Simulation summary

Calculations on BaScAgSe3 [No. 11] with HSE06 yield a V/N of 26.0 Å3/atom. Calculations on TiWSi [No. 62] with PET-OMAD-S (machine-learned potential) yield a V/N of 15.0 Å3/atom. Calculations on Sr3CaAu2Zn6 [No. 6] with PET-OMat-S (machine-learned potential) yield a V/N of 24.7 Å3/atom. With PBEsol, we obtain for BaSr3Se3Te [No. 71] a V/N of 33.0 Å3/atom. Calculations on CaNiIn4 [No. 63] with PBEsol yield a V/N of 21.8 Å3/atom. In the lab, it shows a volume of 22.13 Å³/atom (diffraction). With r²SCAN+D3(BJ), we obtain for MoReS2Te2 [Cm] a V/N of 21.5 Å3/atom. With PBEsol, we obtain for Mg2Cd2HgSSe4 [No. 6] a V/N of 26.8 Å3/atom. With HSE06, we obtain for changchengite (IrBiS) a V/N of 19.3 Å3/atom. Calculations on Ca4Po3Te [No. 221] with PBEsol yield a V/N of 33.0 Å3/atom. With PBEsol, we obtain for Ba4Pt4In2SnPbGe8 [No. 107] a V/N of 23.1 Å3/atom. Calculations on ScHfZr6 [Amm2] with r2SCAN yield a V/N of 23.4 Å3/atom. Calculations on KRhSe2 [No. 164] with HSE06 yield a V/N of 23.0 Å3/atom. Calculations on ZnB2C8N8 [No. 164] with HSE06+D3 yield a V/N of 15.3 Å3/atom. Calculations on Au4InSnSb2 [No. 69] with PBEsol yield a V/N of 22.5 Å3/atom. With PBEsol, we obtain for Hg2ZnS3 [No. 36] a V/N of 23.1 Å3/atom. Calculations on LuInO3 [No. 62] with r²SCAN+D4 yield a V/N of 12.5 Å3/atom. With PET-OMat-S (machine-learned potential), we obtain for Hf2PtNiGe2 [No. 8] a V/N of 18.2 Å3/atom. With MACE-MPA-0 (machine-learned potential), we obtain for Cd2OSe [I-42d] a V/N of 22.3 Å3/atom. With r²SCAN+D3(BJ)-ATM+SOC, we obtain for CaMgAg4Au [No. 119] a V/N of 19.3 Å3/atom. With HSE06, we obtain for Ru2SnPb3 [No. 42] a V/N of 20.8 Å3/atom. Calculations on SnS2 [No. 36] with r²SCAN+D3(BJ) yield a V/N of 23.0 Å3/atom. With HSE06, we obtain for MgHgZn6S4Se4 [No. 42] a V/N of 22.6 Å3/atom. Calculations on Cs3RbPd2H8 [P-4] with r2SCAN yield a V/N of 23.7 Å3/atom. Calculations on Co2AuAgSn4 [No. 12] with r2SCAN yield a V/N of 19.4 Å3/atom. With PBEsol, we obtain for Ir2ZnGa [No. 65] a V/N of 13.5 Å3/atom. With PBEsol, we obtain for In2Se [P63/mmc] a V/N of 26.9 Å3/atom. With SevenNet-l3i5+D3(BJ) (machine-learned potential), we obtain for Cs2MgZnTl2F8 [No. 38] a V/N of 18.3 Å3/atom. With PBEsol, we obtain for Nb6Mo [No. 12] a V/N of 17.2 Å3/atom. With PBEsol, we obtain for Ba3In2AsP3 [No. 8] a V/N of 28.8 Å3/atom. Calculations on Ti3Rh2Pd [P4/mmm] with PBEsol yield a V/N of 14.7 Å3/atom. With SevenNet-l3i5 (machine-learned potential), we obtain for L12 AlCu3 [No. 221] a V/N of 12.5 Å3/atom. Calculations on In4GeS3 [No. 59] with PET-OMat-S (machine-learned potential) (remark: doubtful: it relaxed to a cell whose proportions differ from the given one's by over 8%) yield a V/N of 27.5 Å3/atom.